compound	space group	system	functional	remark	result	experimental value
Ti2CrN3	Immm	Bi substituting for Ti, 10% Bi	GGA-PBEsol	-	cell length a 3.010 Å; lattice constant b 4.255 Å; cell length c 8.877 Å; average nearest-neighbor distance at the 6-coordinate dopant site 2.284 Å; relative change in mean atomic volume 5.349 %	-
MoSi4C5	P3m1	Ga substituting for Si (site 4 of 4), 1 in 16	r²SCAN	-	D(E) averaged from about 0.4 eV below to about 0.4 eV above EF 0.144 states/eV per atom	-
InGaO3	R32	-	GGA-PBE	-	formation enthalpy -1.65 eV atom⁻¹	-
Cd2SSe(110) surface	#123	11.0-Å-thick slab	GGA-PBEsol	-	surface energy σ 0.31 J m-2	-
CdZn4S5	#119	lithium atom occupying a zinc lattice site (site 1 of 2), 25% Li-doped	GGA-PBEsol	-	cell length a 3.749 Å; cell length c 29.07 Å; average nearest-neighbor distance at the 4-coordinate dopant site 2.438 Å; relative change in mean atomic volume 0.719 %	-
half-Heusler yttrium platinum antimonide(110) surface	-	4.6-Å-thick slab	r²SCAN	-	E_vac − E_CBM 3.23 eV	-
NiPtGeSi(010) surface	#26	11.8-Å-thick slab	GGA-PBEsol	-	surface energy σ 2.09 J m-2	-
MoW2Si6	#21	-	SevenNet-0 (machine-learned potential)	without LO-TO splitting	highest optical phonon frequency at Γ 326 cm-1	-
delta′-Ti2N	I41/amd	P substituting for N, 1 in 10	GGA-PBE	-	substitution energy 3.37 eV	-
AlGa2P2As	#156	-	GGA-PBE	doubtful	ε(0) 13.0	-
NiTiGe2	#31	-	GGA-PBEsol	doubtful: it includes the strain energy of another functional's geometry	formation enthalpy -0.39 eV atom⁻¹	-
rhombohedral BaTiO3	R3m	In substituting for Ti, 14.3% In	GGA-PBEsol	-	computed width of the largest electronic gap close to EF 2.470 eV; computed energy gap between occupied and unoccupied states 0.000 eV	undoped BaTiO3 (P4mm): band gap 3.15 eV
PbSnSTe	R3m	(11-20) surface, 8.6 Å film	GGA-PBEsol	-	mean distance to the closest neighbouring atom 2.744 Å; film thickness (nucleus to nucleus) 6.627 Å; minimum interatomic distance 2.625 Å	-
rutile ruthenia(001) surface	-	6.2-Å-thick slab	GGA-PBE	-	work function Φ 4.47 eV	RuO2 (tetragonal, P42/mnm): work function 5.2 eV
corundum-type In2O3	R-3c	(10-11) surface, 9.2 Å film	PET-OMAD-S+D3(BJ) (machine-learned potential)	-	surface energy σ 1.93 J m-2	-
AlInAsSb	#160	-	GGA-PBEsol	-	computed energy gap between occupied and unoccupied states 0.000 eV	-
hexagonal-diamond germanium(10-10) surface	-	slab thickness 10.4 Å, H-passivated	GGA-PBE	-	E_vac − E_CBM 3.37 eV	-
MgZnSn2O6	R3	Bi substituting for Sn (site 2 of 2), 1 in 8	GGA-PBEsol	-	total magnetization of the cell 0.924 μB; largest local magnetic moment (spin contribution) 0.144 μB	-
w-boron nitride(11-20) surface	#186	10.2-Å-thick slab	revPBE	-	computed minimum direct band gap 4.354 eV	BN (hexagonal (layered), P63/mmc): smallest direct gap 6.42 eV (film, 300 K, photocurrent excitation spectroscopy)
beta-Sn3N4	P63/m	-	r²SCAN	-	Hill-averaged shear modulus GH 38.39 GPa; E_Hill 104.5 GPa; C11 165.6 GPa; C12 113.1 GPa; C13 78.05 GPa; C33 274.4 GPa	Sn3N4 (γ, spinel, Fd-3m): shear modulus 64 GPa (nanoindentation)
SiGe5N8	#6	neutral germanium self-interstitial, supercell size: 28 atoms	GGA-PBEsol	-	largest host-atom relaxation distance 0.458 Å	-
Zn5S2Se3(100) surface	#119	6.0-Å-thick slab	GGA-PBE	-	ionization potential 5.74 eV	-
Bi3SbTe6	#8	two-dimensional (2D) nanosheet, 1L	PBE+D3(BJ)	-	CBM effective mass 0.10 m_0	-
ScCdZnCuS4	#82	-	GGA-PBE	-	formation enthalpy -0.94 eV atom⁻¹	-
Li2GeSeS2	#9	-	GGA-PBE	doubtful	CBM effective mass 0.55 m_0	-
NbTiO4(100) surface	#65	6.6-Å-thick slab	GGA-PBEsol	-	mean distance to the closest neighbouring atom 1.897 Å; film thickness (nucleus to nucleus) 6.226 Å; minimum interatomic distance 1.810 Å	-
Ga4SeS3	#6	neutral gallium self-interstitial, supercell size: 32 atoms	GGA-PBEsol	doubtful: the moment doesn't fit the electron count, so bands are partly filled on this k-mesh	total magnetization of the cell 0.895 μB; largest local magnetic moment (spin contribution) 0.149 μB	-
TiSiO4 (titanium orthosilicate)	#65	-	GGA-PBE	without LO-TO splitting	highest optical phonon frequency at Γ 827 cm-1	-
SnMoSe4	P-6m2	In substituting for Sn, 1 in 4	LDA	doubtful: it includes the strain energy of another functional's geometry	substitution energy -0.37 eV	-
TiSi3C4	P3m1	(11-20) surface, 4.7 Å film	GGA-PBE	-	work function Φ 4.65 eV	-
InSc5N6(100) surface	#12	14.3-Å-thick slab	GGA-PBEsol	-	ionization potential 3.48 eV	-
CdSb4	P21/c	(001) surface, 13.6 Å film	GGA-PBE	-	mean distance to the closest neighbouring atom 2.851 Å; film thickness (nucleus to nucleus) 11.73 Å; minimum interatomic distance 2.816 Å	-